At the HSE06, corrected for spin-orbit coupling level, Bi2CdS4 [C2/m] shows a calculated minimum direct band gap of 1.90 eV. At the DFT-LDA level, beta-pyrochlore CsOs₂O₆ shows an a of 10.050 Å. As measured, it has a = 10.148 Å (beta-pyrochlore, cubic, 300 K, powder XRD). At the HSE06+D3 level, ZnMn2O4 [I41/amd] (remark: the highest of several in any direction) shows a zone-centre longitudinal optic mode frequency of 752 1/cm. At the vdW-DF-cx level, FeSi-type OsSi [P2₁3] shows a cell volume per atom of 13.5 Å³/atom. Measurements on it find a volume of 13.22 Å³/atom (diffraction). At the vdW-DF3-opt2 level, pyrope (Mg₃Al₂Si₃O₁₂) shows a bulk modulus K of 165 GPa. In the lab, it shows a bulk modulus of 172.8 GPa (pyrope, garnet, single crystal, 298 K, adiabatic). According to BLYP, CdCl2-type NiI2 [R-3m] (remark: it relaxed far from the starting structure) has an electronic dielectric constant of 4.33. According to MS2, Rb2CuVS4 [Fddd] has an a of 5.393 Å, a lattice constant b of 13.447 Å and a c-axis lattice parameter of 23.591 Å. When it is measured, a = 5.448, b = 13.31, c = 23.431 Å (293 K, diffraction, on the paper's own axes). According to r2SCAN+D4, Li2MoO4 [R-3] has an E_form of -2.34 eV/atom. Measurements on it find a formation enthalpy of -1520 kJ/mol (298.15 K, National Bureau of Standards evaluation of thermochemical measurements).